Compound; Space group; Case; Functional; Remark; Result; measured
Ba3Mn4Pd2As6; I4/mmm, #139; -; r²SCAN; -; magnetic moment 0.00 Bohr magnetons per atom; -
VO2; P63/m; -; r2SCAN+U; -; mean atomic volume 20.2 Å³/atom; VO2 (P21/c): volume 9.84 Å³/atom (diffraction)
Li2Ca5B2N6; P2/m, #10; -; r²SCAN; -; "mass per unit volume 2.62 g/cm³; energy above the lowest-energy combination of other phases 47 meV atom⁻¹; cohesive energy 4.76 eV per atom"; -
NpB2O6; C2, #5; -; r2SCAN+rVV10; -; "mass per unit volume 5.26 g/cm³; energy above the lowest-energy combination of other phases -16 meV atom⁻¹; cohesive energy 6.61 eV per atom"; -
Y2O2BrCl; P4mm, #99; -; r²SCAN; -; formation energy per atom -3.32 eV per atom; -
CeNi2Si2; I4/mmm; -; r²SCAN; -; "largest local moment 0.51 μB; magnetic polarization J 0.08 T; magnitude of the spin polarisation P at the Fermi energy 7 %; min(E_non-FM) − E_FM 4 meV per magnetic atom"; -
NaPt7Zn4; I4/mmm; -; r²SCAN; -; formation energy per atom -0.45 eV per atom; -
manganese uranate (MnUO4); Imma, #74; -; r2SCAN+U; -; calculated minimum vertical gap between the valence and conduction bands 0.77 eV; -
BiAuS2; P3_121, #152; -; r2SCAN+rVV10; -; mean atomic volume 24.4 Å³/atom; -
Nb3Mo3AlSn; R3, #146; -; r²SCAN; -; mean atomic volume 16.9 Å³/atom; -
YRh3In2; P-3m1, #164; -; r²SCAN; -; "shear modulus 45 GPa; elastic modulus (E) 122 GPa"; -
Pr4O4Se3; Amm2, #38; -; GGA-PBE; 4f moments left out; magnetic moment 0.00 Bohr magnetons per atom; -
Cu3PdTe2I3; P3m1, #156; -; r2SCAN+rVV10; -; magnetic moment 0.00 Bohr magnetons per atom; -
SiH3Cl; Cmc21; -; optB86b-vdW; -; calculated minimum vertical gap between the valence and conduction bands 5.65 eV; -
BaZnAsH; P4/nmm; -; r²SCAN; -; "mass per unit volume 5.43 g/cm³; energy above the lowest-energy combination of other phases 81 meV atom⁻¹; cohesive energy 2.97 eV per atom"; -
cubic potassium magnesium chloride; -; -; r2SCAN0; -; formation energy per atom -2.23 eV per atom; -
KLi2SrAs2; P-3m1; no spin; r²SCAN; -; "shear modulus 17.2 GPa; elastic modulus (E) 42.5 GPa"; -
TlAuF6; R-3m, #166; -; HSE; -; calculated E_gap 2.30 eV; -
K4NiO4; I-42m, #121; -; r²SCAN; the magnetic order is undecided; magnetic moment 0.00 Bohr magnetons per atom; -
Na2PtP2; P21/c; -; HSE; -; calculated E_gap 0.78 eV; -
monoclinic sodium antimony disulfide; C2/c, #15; -; HSEsol; -; formation energy per atom -0.75 eV per atom; -
Cs2CuAs; Cmcm, #63; -; HSE; -; "calculated minimum vertical gap between the valence and conduction bands 1.70 eV; mass per unit volume 4.70 g/cm³; energy above the lowest-energy combination of other phases -21 meV atom⁻¹"; -
FePtO4; Cmmm, #65; -; r²SCAN; -; "mass per unit volume 8.23 g/cm³; energy above the lowest-energy combination of other phases 18 meV atom⁻¹; cohesive energy 4.62 eV per atom; electronic DOS g(E_F) 0.41 per eV per atom"; -
Ti2Pb2C; P6_3/mmc, #194; -; r²SCAN; -; calculated E_gap 0.00 eV; -